compound	space group	system	method	remark	result	measured
ordered Mg0.2Zn0.8Te	No. 82	temperature: 300	Boltzmann equation in r²SCAN+rVV10	-	average κ_L at 300 K (BTE, r2SCAN) 14.55 W m⁻¹ K⁻¹; worst-direction phonon thermal conductivity k_ph at 300 K (Boltzmann transport, r2SCAN) 14.03 W m⁻¹ K⁻¹; max/min LTC anisotropy at 300 K (DFT-r2SCAN + BTE) 1.06; mean relative phonon linewidth at 300 K (dispersion-corrected r2SCAN) 1.1 %	-
Ge3P4	No. 215	-	Boltzmann equation in r²SCAN	-	average κ_L at 300 K (BTE, r2SCAN) 24.62 W m⁻¹ K⁻¹; worst-direction phonon thermal conductivity k_ph at 300 K (Boltzmann transport, r2SCAN) 24.62 W m⁻¹ K⁻¹; max/min LTC anisotropy at 300 K (DFT-r2SCAN + BTE) 1.00; mean fractional phonon linewidth at T = 300 K from r²SCAN Boltzmann transport calculations 0.28 %; ratio of coherence conductivity κ_c to total lattice thermal conductivity κ_L at 300 K (BTE with the r2SCAN functional) 0.47 %	-
BaSrCeZrO6	P21	temperature: 300	Boltzmann equation in r²SCAN	-	average κ_L at 300 K (BTE, r2SCAN) 2.00 W m⁻¹ K⁻¹; worst-direction phonon thermal conductivity k_ph at 300 K (Boltzmann transport, r2SCAN) 1.97 W m⁻¹ K⁻¹; max/min LTC anisotropy at 300 K (DFT-r2SCAN + BTE) 1.02; r2SCAN average phonon linewidth-to-frequency ratio at 300 K 4.5 %; ratio of coherence conductivity κ_c to total lattice thermal conductivity κ_L at 300 K (BTE with the r2SCAN functional) 26.59 %	-
In3SbTe3	No. 8	temperature: 300, grain: 20	Boltzmann equation in r²SCAN+rVV10	-	average κ_L at 300 K (BTE, r2SCAN) 1.65 W m⁻¹ K⁻¹; worst-direction phonon thermal conductivity k_ph at 300 K (Boltzmann transport, r2SCAN) 1.12 W m⁻¹ K⁻¹; max/min LTC anisotropy at 300 K (DFT-r2SCAN + BTE) 2.23; mean fractional phonon linewidth at T = 300 K from r²SCAN Boltzmann transport calculations 1.89 %; ratio of coherence conductivity κ_c to total lattice thermal conductivity κ_L at 300 K (BTE with the r2SCAN functional) 2.99 %; direction-averaged lattice thermal conductivity κ_L for 20 nm grains at 300 K from dispersion-corrected r2SCAN 0.821 W m⁻¹ K⁻¹	-
NaAgGa2O4	P-3m1	temperature: 300	Boltzmann equation in r²SCAN	-	average κ_L at 300 K (BTE, r2SCAN) 12.97 W m⁻¹ K⁻¹; worst-direction phonon thermal conductivity k_ph at 300 K (Boltzmann transport, r2SCAN) 7.33 W m⁻¹ K⁻¹; max/min LTC anisotropy at 300 K (DFT-r2SCAN + BTE) 2.15; mean fractional phonon linewidth at T = 300 K from r²SCAN Boltzmann transport calculations 2.06 %; ratio of coherence conductivity κ_c to total lattice thermal conductivity κ_L at 300 K (BTE with the r2SCAN functional) 2.10 %	-
Mn4H7 (manganese hydride)	No. 11	temperature: 300, grain: 20	Boltzmann equation in r²SCAN+rVV10	without scattering by spins	average κ_L at 300 K (BTE, r2SCAN) 3.74 W m⁻¹ K⁻¹; worst-direction phonon thermal conductivity k_ph at 300 K (Boltzmann transport, r2SCAN) 3.32 W m⁻¹ K⁻¹; max/min LTC anisotropy at 300 K (DFT-r2SCAN + BTE) 1.24; direction-averaged lattice thermal conductivity κ_L for 20 nm grains at 300 K from dispersion-corrected r2SCAN 1.89 W m⁻¹ K⁻¹	-
Mg3ZnS4	Pmn21	temperature: 300	Boltzmann equation in r²SCAN+rVV10	-	average κ_L at 300 K (BTE, r2SCAN) 13.51 W m⁻¹ K⁻¹; worst-direction phonon thermal conductivity k_ph at 300 K (Boltzmann transport, r2SCAN) 12.39 W m⁻¹ K⁻¹; max/min LTC anisotropy at 300 K (DFT-r2SCAN + BTE) 1.14; mean relative phonon linewidth at 300 K (dispersion-corrected r2SCAN) 0.8 %	-
hawleyite (CdS)	-	temperature: 300	Boltzmann equation in r²SCAN+rVV10	-	average κ_L at 300 K (BTE, r2SCAN) 12.69 W m⁻¹ K⁻¹; worst-direction phonon thermal conductivity k_ph at 300 K (Boltzmann transport, r2SCAN) 12.69 W m⁻¹ K⁻¹; max/min LTC anisotropy at 300 K (DFT-r2SCAN + BTE) 1.00; mean fractional phonon linewidth at T = 300 K from r²SCAN Boltzmann transport calculations 0.90 %; ratio of coherence conductivity κ_c to total lattice thermal conductivity κ_L at 300 K (BTE with the r2SCAN functional) 1.00 %	CdS (P63mc): thermal conductivity 20 W/(m K) (300 K)
GaLaOSe2	No. 29	temperature: 300, grain: 1	Boltzmann equation in r²SCAN	-	average κ_L at 300 K (BTE, r2SCAN) 3.93 W m⁻¹ K⁻¹; worst-direction phonon thermal conductivity k_ph at 300 K (Boltzmann transport, r2SCAN) 2.07 W m⁻¹ K⁻¹; max/min LTC anisotropy at 300 K (DFT-r2SCAN + BTE) 2.53; mean fractional phonon linewidth at T = 300 K from r²SCAN Boltzmann transport calculations 1.57 %; ratio of coherence conductivity κ_c to total lattice thermal conductivity κ_L at 300 K (BTE with the r2SCAN functional) 4.22 %; average lattice thermal conductivity at 300 K for a grain size of 1 nm (BTE, r2SCAN) 0.544 W m⁻¹ K⁻¹	-
AgCdO2	P-1	temperature: 300, grain: 20	Boltzmann equation in r²SCAN	-	average κ_L at 300 K (BTE, r2SCAN) 6.65 W m⁻¹ K⁻¹; worst-direction phonon thermal conductivity k_ph at 300 K (Boltzmann transport, r2SCAN) 4.99 W m⁻¹ K⁻¹; max/min LTC anisotropy at 300 K (DFT-r2SCAN + BTE) 1.79; mean fractional phonon linewidth at T = 300 K from r²SCAN Boltzmann transport calculations 2.04 %; ratio of coherence conductivity κ_c to total lattice thermal conductivity κ_L at 300 K (BTE with the r2SCAN functional) 2.50 %; isotropically averaged lattice contribution to the thermal conductivity for a crystallite size of 20 nm at 300 K (DFT, r2SCAN) 2.72 W m⁻¹ K⁻¹	-
KV3O7 (potassium vanadium oxide)	No. 59	temperature: 300	Boltzmann equation in r²SCAN	without scattering by spins	average κ_L at 300 K (BTE, r2SCAN) 1.41 W m⁻¹ K⁻¹; smallest principal value of the lattice thermal conductivity tensor at 300 K calculated with the r²SCAN functional 0.64 W m⁻¹ K⁻¹; max/min LTC anisotropy at 300 K (DFT-r2SCAN + BTE) 2.93	-
ordered Ga0.5Al0.5Sb	No. 122	temperature: 300	Boltzmann equation in r²SCAN+rVV10	-	average κ_L at 300 K (BTE, r2SCAN) 41.79 W m⁻¹ K⁻¹; κ_lat along the lowest-conductivity axis (T = 300 K, r2SCAN+rVV10) 39.77 W m⁻¹ K⁻¹; κ_L,max/κ_L,min (r2SCAN+vdW, 300 K) 1.08; mean relative phonon linewidth at 300 K (dispersion-corrected r2SCAN) 0.4 %; ratio of coherence conductivity κ_c to total lattice thermal conductivity κ_L at 300 K (BTE with the r2SCAN functional) 0.37 %	-
GaLiSTe	No. 33	temperature: 300	Boltzmann equation in r²SCAN+rVV10	-	average κ_L at 300 K (BTE, r2SCAN) 5.04 W m⁻¹ K⁻¹; worst-direction phonon thermal conductivity k_ph at 300 K (Boltzmann transport, r2SCAN) 4.35 W m⁻¹ K⁻¹; max/min LTC anisotropy at 300 K (DFT-r2SCAN + BTE) 1.30; mean fractional phonon linewidth at T = 300 K from r²SCAN Boltzmann transport calculations 1.31 %; ratio of coherence conductivity κ_c to total lattice thermal conductivity κ_L at 300 K (BTE with the r2SCAN functional) 1.78 %	-
TiTc2Sb (titanium technetium antimonide)	No. 225	temperature: 300	Boltzmann equation in r²SCAN	without scattering by electrons; metallic, and in good metals electrons carry most of the heat; the lattice part leaves out scattering by electrons, so may be too high	average κ_L at 300 K (BTE, r2SCAN) 24.33 W m⁻¹ K⁻¹; worst-direction phonon thermal conductivity k_ph at 300 K (Boltzmann transport, r2SCAN) 24.33 W m⁻¹ K⁻¹; max/min LTC anisotropy at 300 K (DFT-r2SCAN + BTE) 1.00	-
Ge2Te3	No. 148	temperature: 300	Boltzmann equation in r²SCAN+rVV10	-	average κ_L at 300 K (BTE, r2SCAN) 0.51 W m⁻¹ K⁻¹; mean relative phonon linewidth at 300 K (dispersion-corrected r2SCAN) 3.6 %; ratio of coherence conductivity κ_c to total lattice thermal conductivity κ_L at 300 K (BTE with the r2SCAN functional) 20.00 %	-
ordered Mg0.5Zn0.5S	No. 33	temperature: 300	Boltzmann equation in r²SCAN+rVV10	-	average κ_L at 300 K (BTE, r2SCAN) 12.89 W m⁻¹ K⁻¹; κ_lat along the lowest-conductivity axis (T = 300 K, r2SCAN+rVV10) 12.37 W m⁻¹ K⁻¹; max/min LTC anisotropy at 300 K (DFT-r2SCAN + BTE) 1.10; mean fractional phonon linewidth at T = 300 K from r²SCAN Boltzmann transport calculations 1.10 %; ratio of coherence conductivity κ_c to total lattice thermal conductivity κ_L at 300 K (BTE with the r2SCAN functional) 1.51 %	-
ordered ZnSe0.75S0.25	No. 121	temperature: 300	Boltzmann equation in r²SCAN+rVV10	-	average κ_L at 300 K (BTE, r2SCAN) 17.51 W m⁻¹ K⁻¹; worst-direction phonon thermal conductivity k_ph at 300 K (Boltzmann transport, r2SCAN) 17.10 W m⁻¹ K⁻¹; max/min LTC anisotropy at 300 K (DFT-r2SCAN + BTE) 1.07; mean fractional phonon linewidth at T = 300 K from r²SCAN Boltzmann transport calculations 1.20 %; ratio of coherence conductivity κ_c to total lattice thermal conductivity κ_L at 300 K (BTE with the r2SCAN functional) 1.00 %	-
Cd2ZnSe3 (cadmium zinc selenide)	No. 9	temperature: 300, grain: 20	Boltzmann equation in r²SCAN	-	average κ_L at 300 K (BTE, r2SCAN) 4.56 W m⁻¹ K⁻¹; worst-direction phonon thermal conductivity k_ph at 300 K (Boltzmann transport, r2SCAN) 4.33 W m⁻¹ K⁻¹; max/min LTC anisotropy at 300 K (DFT-r2SCAN + BTE) 1.14; mean fractional phonon linewidth at T = 300 K from r²SCAN Boltzmann transport calculations 2.24 %; ratio of coherence conductivity κ_c to total lattice thermal conductivity κ_L at 300 K (BTE with the r2SCAN functional) 3.08 %; isotropically averaged lattice contribution to the thermal conductivity for a crystallite size of 20 nm at 300 K (DFT, r2SCAN) 1.2 W m⁻¹ K⁻¹	Cd2ZnSe3 (alloy, P63mc): thermal conductivity 2.449 W/(m K) (295 K, photopyroelectric diffusivity and effusivity)
Cs3NaS2	P21/m	temperature: 300	Boltzmann equation in r²SCAN+rVV10	-	average κ_L at 300 K (BTE, r2SCAN) 0.74 W m⁻¹ K⁻¹; worst-direction phonon thermal conductivity k_ph at 300 K (Boltzmann transport, r2SCAN) 0.56 W m⁻¹ K⁻¹; max/min LTC anisotropy at 300 K (DFT-r2SCAN + BTE) 1.59; mean fractional phonon linewidth at T = 300 K from r²SCAN Boltzmann transport calculations 4.74 %; ratio of coherence conductivity κ_c to total lattice thermal conductivity κ_L at 300 K (BTE with the r2SCAN functional) 19.31 %	-
Mg3MnTe4 (magnesium manganese telluride)	No. 215	temperature: 300, grain: 50	Boltzmann equation in r²SCAN	without scattering by spins	average κ_L at 300 K (BTE, r2SCAN) 12.49 W m⁻¹ K⁻¹; worst-direction phonon thermal conductivity k_ph at 300 K (Boltzmann transport, r2SCAN) 12.49 W m⁻¹ K⁻¹; max/min LTC anisotropy at 300 K (DFT-r2SCAN + BTE) 1.00; isotropically averaged lattice contribution to the thermal conductivity for a crystallite size of 50 nm at 300 K (DFT, r2SCAN) 3.7 W m⁻¹ K⁻¹	-
BeP2 (beryllium phosphide)	No. 141	temperature: 300	Boltzmann equation in r²SCAN+rVV10	without scattering by electrons	average κ_L at 300 K (BTE, r2SCAN) 138.89 W m⁻¹ K⁻¹; worst-direction phonon thermal conductivity k_ph at 300 K (Boltzmann transport, r2SCAN) 90.95 W m⁻¹ K⁻¹; max/min LTC anisotropy at 300 K (DFT-r2SCAN + BTE) 1.79	-
Zn2SiTe4	I-4	temperature: 300, grain: 20	Boltzmann equation in r²SCAN	-	average κ_L at 300 K (BTE, r2SCAN) 5.35 W m⁻¹ K⁻¹; worst-direction phonon thermal conductivity k_ph at 300 K (Boltzmann transport, r2SCAN) 4.16 W m⁻¹ K⁻¹; max/min LTC anisotropy at 300 K (DFT-r2SCAN + BTE) 1.43; mean fractional phonon linewidth at T = 300 K from r²SCAN Boltzmann transport calculations 0.83 %; ratio of coherence conductivity κ_c to total lattice thermal conductivity κ_L at 300 K (BTE with the r2SCAN functional) 0.83 %; isotropically averaged lattice contribution to the thermal conductivity for a crystallite size of 20 nm at 300 K (DFT, r2SCAN) 1.51 W m⁻¹ K⁻¹	-
orthorhombic CdCu2GeS4	-	-	Boltzmann equation in r²SCAN	-	average κ_L at 300 K (BTE, r2SCAN) 4.46 W m⁻¹ K⁻¹; worst-direction phonon thermal conductivity k_ph at 300 K (Boltzmann transport, r2SCAN) 3.78 W m⁻¹ K⁻¹; max/min LTC anisotropy at 300 K (DFT-r2SCAN + BTE) 1.29; mean fractional phonon linewidth at T = 300 K from r²SCAN Boltzmann transport calculations 2.71 %; ratio of coherence conductivity κ_c to total lattice thermal conductivity κ_L at 300 K (BTE with the r2SCAN functional) 2.77 %	-
Cu4CdZnSn2S8	P-42m	-	Boltzmann equation in r²SCAN	-	average κ_L at 300 K (BTE, r2SCAN) 6.94 W m⁻¹ K⁻¹; worst-direction phonon thermal conductivity k_ph at 300 K (Boltzmann transport, r2SCAN) 5.97 W m⁻¹ K⁻¹; max/min LTC anisotropy at 300 K (DFT-r2SCAN + BTE) 1.24; mean fractional phonon linewidth at T = 300 K from r²SCAN Boltzmann transport calculations 2.03 %; ratio of coherence conductivity κ_c to total lattice thermal conductivity κ_L at 300 K (BTE with the r2SCAN functional) 3.18 %	-
chalcopyrite AgInSe2	-	temperature: 300	Boltzmann equation in r²SCAN	-	average κ_L at 300 K (BTE, r2SCAN) 0.83 W m⁻¹ K⁻¹; worst-direction phonon thermal conductivity k_ph at 300 K (Boltzmann transport, r2SCAN) 0.82 W m⁻¹ K⁻¹; max/min LTC anisotropy at 300 K (DFT-r2SCAN + BTE) 1.02; mean fractional phonon linewidth at T = 300 K from r²SCAN Boltzmann transport calculations 6.37 %; ratio of coherence conductivity κ_c to total lattice thermal conductivity κ_L at 300 K (BTE with the r2SCAN functional) 13.37 %	thermal conductivity 3 W/(m K) (298 K)
BiAl(BO3)2	R-3	temperature: 300	Boltzmann equation in r²SCAN	-	average κ_L at 300 K (BTE, r2SCAN) 8.06 W m⁻¹ K⁻¹; worst-direction phonon thermal conductivity k_ph at 300 K (Boltzmann transport, r2SCAN) 6.50 W m⁻¹ K⁻¹; max/min LTC anisotropy at 300 K (DFT-r2SCAN + BTE) 1.36; r2SCAN average phonon linewidth-to-frequency ratio at 300 K 1.6 %; ratio of coherence conductivity κ_c to total lattice thermal conductivity κ_L at 300 K (BTE with the r2SCAN functional) 6.00 %	-
In2SiTe	I-42d	temperature: 300	Boltzmann equation in r²SCAN+rVV10	-	average κ_L at 300 K (BTE, r2SCAN) 6.10 W m⁻¹ K⁻¹; worst-direction phonon thermal conductivity k_ph at 300 K (Boltzmann transport, r2SCAN) 5.39 W m⁻¹ K⁻¹; max/min LTC anisotropy at 300 K (DFT-r2SCAN + BTE) 1.20; mean fractional phonon linewidth at T = 300 K from r²SCAN Boltzmann transport calculations 0.80 %; ratio of coherence conductivity κ_c to total lattice thermal conductivity κ_L at 300 K (BTE with the r2SCAN functional) 1.00 %	-
zinc-blende CdTe	F-43m	temperature: 300	Boltzmann equation in r²SCAN+rVV10	-	average κ_L at 300 K (BTE, r2SCAN) 5.58 W m⁻¹ K⁻¹; worst-direction phonon thermal conductivity k_ph at 300 K (Boltzmann transport, r2SCAN) 5.58 W m⁻¹ K⁻¹; max/min LTC anisotropy at 300 K (DFT-r2SCAN + BTE) 1.00; mean fractional phonon linewidth at T = 300 K from r²SCAN Boltzmann transport calculations 2.70 %; ratio of coherence conductivity κ_c to total lattice thermal conductivity κ_L at 300 K (BTE with the r2SCAN functional) 1.59 %	thermal conductivity 7.5 W/(m K) (300 K)
ZnBe2Se3 (zinc beryllium selenide)	No. 44	temperature: 300	Boltzmann equation in r²SCAN	-	average κ_L at 300 K (BTE, r2SCAN) 23.75 W m⁻¹ K⁻¹; worst-direction phonon thermal conductivity k_ph at 300 K (Boltzmann transport, r2SCAN) 19.98 W m⁻¹ K⁻¹; max/min LTC anisotropy at 300 K (DFT-r2SCAN + BTE) 1.44; r2SCAN average phonon linewidth-to-frequency ratio at 300 K 0.5 %	-
AgZnGaTe3 (silver zinc gallium telluride)	No. 20	temperature: 300	Boltzmann equation in r²SCAN	-	average κ_L at 300 K (BTE, r2SCAN) 2.83 W m⁻¹ K⁻¹; smallest principal value of the lattice thermal conductivity tensor at 300 K calculated with the r²SCAN functional 2.42 W m⁻¹ K⁻¹; maximum-to-minimum directional phonon thermal conductivity ratio at 300 K from the r²SCAN functional 1.32; r2SCAN average phonon linewidth-to-frequency ratio at 300 K 2.0 %; ratio of coherence conductivity κ_c to total lattice thermal conductivity κ_L at 300 K (BTE with the r2SCAN functional) 3.81 %	-
Tb2PbTe (terbium lead telluride)	No. 166	temperature: 300	Boltzmann equation in r²SCAN	without scattering by electrons; metallic, and in good metals electrons carry most of the heat; the lattice part leaves out scattering by electrons, so may be too high	average κ_L at 300 K (BTE, r2SCAN) 9.86 W m⁻¹ K⁻¹; smallest principal value of the lattice thermal conductivity tensor at 300 K calculated with the r²SCAN functional 9.35 W m⁻¹ K⁻¹; max/min LTC anisotropy at 300 K (DFT-r2SCAN + BTE) 1.08	-
BGa3O6	No. 62	temperature: 300	Boltzmann equation in r²SCAN	-	average κ_L at 300 K (BTE, r2SCAN) 5.31 W m⁻¹ K⁻¹; smallest principal value of the lattice thermal conductivity tensor at 300 K calculated with the r²SCAN functional 4.67 W m⁻¹ K⁻¹; max/min LTC anisotropy at 300 K (DFT-r2SCAN + BTE) 1.31; mean fractional phonon linewidth at T = 300 K from r²SCAN Boltzmann transport calculations 1.93 %; ratio of coherence conductivity κ_c to total lattice thermal conductivity κ_L at 300 K (BTE with the r2SCAN functional) 10.39 %	-